Simulation summary

Task: estimate the r2SCAN+U result for wolframite-type MnMoO4.
Answer: E_f -2.07 eV atom⁻¹
Experimentally, MnMoO4 (C2/m) has a formation enthalpy of -1190 kJ/mol (298 K, thermochemical tables).

Task: estimate the r2SCAN result for Ho2Ir2Si (C2/c).
Answer: cell volume per atom 19.4 Å3/atom

Task: estimate the HSEsol, of the electrons alone, at long wavelengths result for 2H-ZnS.
Answer: birefringence magnitude 0.021 and refractive index 2.282
In experiments on ZnS (cubic, F-43m), the refractive index is 2.36 (polycrystal, at 600 nm, CVD, hot isostatically pressed, multispectral grade). In experiments on ZnS (wurtzite, P63mc), the size of the birefringence is 0.004 (single crystal, at 1400 nm).

Task: estimate the r2SCAN result for fluorite-type NiSi2.
Answer: fraction of the positive contribution to thermal expansion canceled by modes with negative Grüneisen parameters at room temperature (r2SCAN) 0.00 % and r2SCAN full-QHA average linear CTE at room temperature 10.3 ppm/K
In experiments on it, the linear thermal expansion coefficient is 12.06 10⁻⁶/K.

Q: What does r2SCAN, for the best-conducting or the mean polarisation give for CaMgAl (Cmcm)?
A: The energy ħω_pl of the lowest plasma resonance (highest-conductivity or mean polarisation) is 11.52 eV.

Task: estimate the HSE06+D3 result for 4H-SnS2.
Answer: cell volume per atom 21.8 Å3/atom

Q: What does r2SCAN+rVV10 give for Y3O (R-3c)?
A: The incompressibility is 73 GPa.

Task: estimate the r2SCAN result for CuScAs2O7 (C2).
Answer: optical dielectric constant 4.21, wavenumber of the lowest optical phonon at the Γ point 41 cm⁻¹, highest zone-centre phonon wavenumber with the longitudinal-optical (LO) correction 987 cm⁻¹, ω_min of the polar optical modes 41 cm⁻¹ and static birefringence 1.15